Computed values

At the DFT (PBEsol) level, monoclinic BaBiO3 [C2/m] shows a V/N of 16.4 Å3/atom. As measured, it has a volume of 16.35 Å³/atom (diffraction).
According to DFT (r2SCAN), Zr4RhCu [Cmmm] has a V/N of 19.3 Å3/atom.
According to DFT (LDA), ordered Cr2As0.5P0.5 [P4/mmm] (superlattice with a 1 + 1 repeat) (remark: not the ground state) has a V/N of 13.3 Å3/atom.
According to hybrid DFT (HSE06), TiAlRu [Pmma] (2 + 2 superlattice) has a V/N of 15.0 Å3/atom.
According to DFT (r2SCAN), Mg2Zn2Cd2S4TeSe [Cm] (superlattice with a 1 + 1 repeat) has a V/N of 24.5 Å3/atom.
At the MACE-MPA-0 (machine-learned potential) level, post-perovskite NaZnF3 [Cmcm] shows a V/N of 12.1 Å3/atom. Experimentally, NaZnF3 (Pnma) has a volume of 11.72 Å³/atom (293 K, diffraction).
According to DFT (PBEsol), Ti4CdAu [P4/mmm] (superlattice with a 1 + 1 repeat) has a V/N of 17.1 Å3/atom.
At the DFT (PBEsol) level, Cu4Ge2Se3S3 [Pmm2] (superlattice with a 2 + 2 repeat) shows a V/N of 19.5 Å3/atom.
At the PET-OMat-S (machine-learned potential) level, BaSnN2 [I-42d] shows a V/N of 19.3 Å3/atom.
According to WC, TaPdPtNi [P4/nmm] (superlattice with a 1 + 1 repeat) has a V/N of 14.3 Å3/atom.
According to DFT (PBEsol), TiTaNbCo [F-43m] has a V/N of 15.0 Å3/atom.
According to PET-OMat-S (machine-learned potential), TaIr [P4/mmm] has a V/N of 16.1 Å3/atom. Measurements on TaIr (Pmma) find a volume of 15.47 Å³/atom (diffraction).